WCoPt (Imm2) was studied in DFT (r2SCAN), where its largest site-resolved magnetic moment equals 1.28 Bohr magnetons, its saturation magnetization equals 0.00 T, its modulus of the electron spin polarization P(E_F) equals 0.00 % and its energy gain of the FM state over the most stable alternative spin configuration equals -49 meV per magnetic atom.
Within r²SCAN, from the Fermi surface, Ti3ZnN (Pm-3m) is found to have a mean free-carrier plasma frequency ω_pl of 3.12 eV.
Within r²SCAN+rVV10, half-Heusler LiInSi is found to have a rigidity modulus of 47 GPa and a Young's modulus E of 111 GPa.
Within HSEsol, SrTiO3 (R-3c) is found to have a volume per atom of 11.5 Å³/atom. Experiment gives SrTiO3 (Pm-3m) a volume of 11.91 Å³/atom (diffraction).